Calculated properties

## Sr2Ag4Si3 [I-4m2, #119]
DFT (r2SCAN) results
V/N: 22 Å³/atom

## K2In2IBr5 [P1, #1]
DFT-LDA results
V/N: 34 Å³/atom

## NbW3Se5Te3 [P3m1]
r²SCAN+rVV10 results
V/N: 23 Å³/atom

## AgZnGaS3 [Cm, #8], +2% biaxial strain parallel to (001)
DFT (PBEsol) results
V/N: 21 Å³/atom

## Ag3HfF7 [R3m, #160]
DFT (PBEsol) results
V/N: 14 Å³/atom

## LaAu2AgGa2 [P-3m1, #164]
DFT (r2SCAN) results
V/N: 21 Å³/atom

## C5H5NO [P41212, #92]
r²SCAN+D3(BJ) results
V/N: 9 Å³/atom
experimental value: volume = 8.82 Å³/atom (295 K, diffraction)

## RbKBrI [P4/mmm, #123]
DFT-LDA results
V/N: 39 Å³/atom

## LaCoGe [P4/nmm, #129]
DFT (r2SCAN) results
remark: doubtful: it relaxed to a cell whose proportions differ from the given one's by over 8%
V/N: 21 Å³/atom
experimental value: volume = 20.60 Å³/atom (diffraction)

## In3GaTe4 [Pmmm, #47], uniaxially strained by -2.4% along [010]
PET-OMAD-S (machine-learned potential) results
V/N: 28 Å³/atom

## Ni2Ge [P63/mmc]
DFT (PBEsol) results
V/N: 11 Å³/atom

## VW3O8 [Immm, #71]
DFT (r2SCAN) results
V/N: 11 Å³/atom

## Lu4Pd5In [P4/mmm, #123]
DFT (r2SCAN) results
V/N: 19 Å³/atom

## Pt2Ni3Al5 [C2/m, #12], +3% biaxial strain parallel to (001)
PET-OMAD-S (machine-learned potential) results
V/N: 13 Å³/atom

## Ge2SnTiO6 [Fm-3m, #225]
DFT (r2SCAN) results
V/N: 12 Å³/atom

## MnPb2 [I4/mcm, #140]
MACE-MPA-0 (machine-learned potential) results
remark: not the ground state
V/N: 25 Å³/atom

## Ga2PAs [Cm, #8], +1% biaxial strain parallel to (010)
PET-OMat-S (machine-learned potential) results
V/N: 23 Å³/atom

## V2CTe [P63/mmc, #194]
HSE12s results
V/N: 14 Å³/atom

## Cr5Rh [P4/mmm, #123]
DFT (r2SCAN) results
remark: doubtful
V/N: 13 Å³/atom

## MoNbAs3 [C2/m, #12], -1.6% biaxial strain parallel to (100)
DFT (r2SCAN) results
V/N: 18 Å³/atom

## CdMnTe2 [Cm, #8]
DFT (PBEsol) results
V/N: 32 Å³/atom

## BeSrCaFeO6 [F-43m, #216]
DFT (PBEsol) results
V/N: 12 Å³/atom

## SnSi3O8 [C2, #5], +3% biaxial strain parallel to (001)
rigid-ion Morse (force field) results
V/N: 16 Å³/atom

## ZrTiSi2Se2 [P4mm, #99]
PET-MAD-S 1.6 (machine-learned potential) results
V/N: 18 Å³/atom

## ZnInGeAs3 [Cm], -1.5% biaxial strain in the (001) plane
MACE-MPA-0 (machine-learned potential) results
V/N: 25 Å³/atom

## RuCoSi4 [R-3m, #166], at 10 GPa
DFT (r2SCAN) results
V/N: 13 Å³/atom

## CrRuGa [P3m1, #156]
MACE-MPA-0 (machine-learned potential) results
V/N: 14 Å³/atom

## U2NBiSe2 [P-4m2, #115]
DFT (PBEsol) results
V/N: 21 Å³/atom

## TiCu6Al6 [Immm, #71]
DFT (PBEsol) results
V/N: 13 Å³/atom

## Cr2FeGaN [P4/mmm, #123], -1.2% biaxial strain parallel to (001)
DFT (PBEsol) results
V/N: 10 Å³/atom

## Sn2Cd2Se3Te [C2/m, #12]
DFT (PBEsol) results
V/N: 25 Å³/atom

## CI2Se4 [Pna21, #33]
HSE06+D3 results
V/N: 32 Å³/atom